Calculated properties

1. Pb2TeO5 in C2/c: r2SCAN r2SCAN high-frequency relative permittivity 5.20
2. GdNi4Al in Cmmm: r2SCAN mean atomic volume 13.9 Å^3/atom
3. tetraphosphorus trisulfide diiodide in P-1: r²SCAN+rVV10 mean atomic volume 28.9 Å^3/atom [experiment: volume 28.89 Å³/atom (180 K, diffraction)]
4. IrMgNd4 in F-43m: r2SCAN (remark: 4f levels left out) theoretical band-gap energy 0.00 eV
5. NaSrAs in P-62m, (10-11) surface: r2SCAN (remark: may be polar) surface energy σ 0.68 J/m2
6. SrCa(CO3)2 in Pmc21, (010) surface: r2SCAN IP 5.94 eV
7. Sn4Ra4O11 in Amm2: r2SCAN ρ 8.51 g cm⁻³, formation energy with respect to competing phases 45 meV/atom, atomization energy per atom 4.89 eV atom⁻¹
8. ordered MgTe0.25Se0.5S0.25 in P-4m2: r²SCAN+U, scaled to measurement Mn²⁺ luminescence energy from r2SCAN+U 2.25 eV
9. anti-ThCr2Si2-type BiCe2O2: r²SCAN+rVV10 ΔH_f -2.89 eV atom⁻¹
10. RhMoP in Pnma, compare: mixture: RPBE against the same mixture relaxed again energy above the competing-phase mixture (RPBE) 9 meV/atom
11. Ge2BSb in I-42d: HSE06 theoretical band-gap energy 0.25 eV
12. monoclinic potassium hexafluoroyttrate: HSEsol magnetic moment 0.00 μB per atom
13. La2MgSnO6 in P21/c: r2SCAN STH level depth 1.38 eV, self-trapping energy E_ST of a hole 0.38 eV
14. Ti2TaMo2 in I4/mmm, (110) surface: r2SCAN (remark: on (110), O next to Ti, H to Mo and Ti) energy barrier for H2O dissociation from the molecularly adsorbed state (r²SCAN) 0.13 eV, r2SCAN TS energy for H2O dissociation relative to the gas-phase molecule and clean surface -0.723 eV
15. Ruddlesden-Popper Ba2ZrO4 in I4/mmm: PBEsol shear elastic modulus 59 GPa, elastic modulus 152 GPa
16. Ba3Pd4P4 in Pmmm, (112) surface: r2SCAN (remark: on (112), with the saddle 0.72 eV below the gas) H2S dissociation barrier starting from the gas-phase molecule at the r2SCAN level 0.00 eV